DFT results

formula, symmetry, case, functional, remark, result, observed
Tl₂FeCrF₇, "Imma, orthorhombic", -, PBE+U, -, lattice parameter a 7.721 Å; lattice parameter b 11.27 Å; c 8.398 Å, -
ordered Al₀.₂₅Ga₀.₇₅N, "P3m1, trigonal", -, GW (G₀W₀@PBE), -, computed minimum direct energy gap 3.597 eV, "Al0.25Ga0.75N (alloy, P63mc): band gap 3.95 eV (film, 106 nm, 300 K, spectroscopic ellipsometry)"
Zn8S7Se, P3m1, -, PBE+D3, -, effective mass of electrons 0.18 m₀, -
B2NAs, Imm2, -, rVV10, -, volume 13.9 Å³ per atom, -
PbSbS₂Br, "C2/m, monoclinic", +1% strain applied along the [100] axis, DFT (PBEsol), -, effective mass of electrons 0.31 m₀, -
LuYO₃, "P3m1, trigonal", -, revPBE, -, volume 13.4 Å³ per atom, -
CsBiF6, R-3, -1% biaxial strain in the (0001) plane, DFT (PBE), -, static εr 5.9, -
Sb2S3, -, sheet, DFT (PBEsol), -, IP 5.82 eV, -
ZrSi, "P6₃/mmc, hexagonal", (0001) in-plane biaxial strain of +1.6%, DFT (PBEsol), -, energy difference ΔE with respect to the unstrained lattice 4.226 meV atom⁻¹; average in-plane stress (σxx + σyy)/2 (tensile > 0) 2.195 GPa, -
TiSe₂, -, two-dimensional crystal, LDA (VWN), -, computed band gap 0.00 eV, -
Pt2Si, I4/mmm, +3.6% biaxial strain in the (110) plane, vdW-DF, doubtful: the differences between the cells may be largely numerical noise or rounding, frequency of the lowest Γ-point optical mode (negative values denote imaginary frequencies) 90.86 1/cm, -
Fe2Co3Ni, Cm, -, RPBE, -, total magnetic moment per atom 1.85 μB per atom, -
cinnabar-type HgO, -, -0.75% strain applied along the [1-100] axis, PBE+D3(BJ), -, lattice parameter a 3.630 Å; c 8.831 Å; ρ 10.65 g/cm^3; mean transverse strain ε_trans 0.207 %, "unstrained HgO (trigonal, P3121): a = 3.577, c = 8.681 Å, density 11.14 g/cm³"
Sr₃O₂S, "P-3m1, trigonal", -, DFT (r2SCAN), -, reciprocal of the direction-averaged inverse hole effective mass 0.799 m₀, -
K₂Mg₃Ga₃, "R3m, rhombohedral", -, DFT (PBEsol), -, formation energy 0.13 eV/atom, -
Sc₅InN₆, "C2/m, monoclinic", (001) in-plane biaxial strain of -1.6%, MACE-MPA-0+D3(BJ) (machine-learned potential), -, volume 11.1 Å³ per atom, -
CuAu-I Al₀.₅Ga₀.₅As, -, -, DFT (PBE), -, lattice parameter a 4.061 Å; c 5.736 Å; ρ 4.328 g/cm^3; average nearest-neighbor distance 2.483 Å, -
wurtzite InAs, P63mc, on the lattice of InP, DFT-LDA, -, computed band gap 0.00 eV, "InAs (wurtzite, P63mc): band gap 0.48 eV (nanostructure, 10 K, polarized photocurrent spectroscopy)"
ordered ZnSe₀.₅Te₀.₅, "P3m1, trigonal", -, Stillinger-Weber (force field), -, G_Hill 32.72 GPa; aggregate Young's modulus Y (VRH) 86.15 GPa; elastic stiffness constant C11 132.3 GPa; elastic stiffness constant C12 63.28 GPa; elastic stiffness constant C13 49.14 GPa; elastic stiffness constant C33 118.8 GPa, -
CuGeO₂, "Cmc2₁, orthorhombic", (001) in-plane biaxial strain of -1%, DFT (PBE), -, maximum distance from Cu to its first-shell neighbors 2.040 Å; out-of-plane strain normal to (001) 0.490 %, -
2H-CuGaO₂, -, (0001) in-plane biaxial strain of +1.5%, DFT (PBE), doubtful, reciprocal of the direction-averaged inverse hole effective mass 3.402 m₀, -
Ga4NAs3, Cmmm, -, DFT (PBE), -, formation energy 0.19 eV/atom, -
Sn, "P6₃/mmc, hexagonal", -, DFT (PBE), doubtful, average DOS within approximately ±0.2 eV of the Fermi level 0.052 states/eV per atom, -
CoNiGe4, R-3m, -, DFT-LDA, -, volume 14.4 Å³ per atom, -
PbB₂SnO₆, "R-3, rhombohedral", -, MACE-MPA-0 (machine-learned potential), -, "elastic stiffness constant C44 39.52 GPa; ν (Hill average) 0.314; speed of sound (longitudinal, polycrystalline) 5.403 km/s; S-wave velocity of the polycrystalline material 2.813 km/s; Debye temperature from elastic constants 403.2 K", -
demicheleite-(Cl) (BiSCl), Pnma, "+1% biaxial strain in the (001) plane, other dimensions held", r2SCAN+D3(BJ), -, effective mass of electrons 0.68 m₀, -
SnWO₅, "Pmn2₁, orthorhombic", -1.5% strain applied along the [100] axis, DFT (PBEsol), -, computed band gap 0.86 eV, -
Ni, -, (111) in-plane biaxial strain of +1.5%, revTPSS, -, average DOS within approximately ±0.2 eV of the Fermi level 1.486 states/eV per atom; average vF 3.052 10⁵ m/s; spin polarisation in the vicinity of the Fermi level -77.46 %; maximum local spin moment 0.679 Bohr magnetons, "unstrained Ni (fcc, Fm-3m): ordered moment 0.6 μB (for Ni, 0 K, neutron diffraction)"
AgGaSeTe, Cc, -2.4% biaxial strain in the (001) plane, DFT (PBEsol), doubtful: the gap is so narrow that the bands may be inverted, reciprocal of the direction-averaged inverse hole effective mass 0.089 m₀, -
NaNbSe₂, "P6₃/mmc, hexagonal", -, DFT (PBEsol), -, bulk modulus B 67 GPa, -
ordered Nb₀.₅Ta₀.₅, "Pm-3m, cubic", -, rSCAN, without LO-TO splitting, highest optical phonon frequency at Γ 190 1/cm, -
Sc₃Ti₂N₃O₄, "I-4m2, tetragonal", -, DFT (PBEsol), -, ρ 4.170 g/cm^3; average nearest-neighbor distance 1.974 Å; lattice parameter a 3.774 Å; c 18.82 Å; average distance from the Sc site to its first coordination shell 2.589 Å, -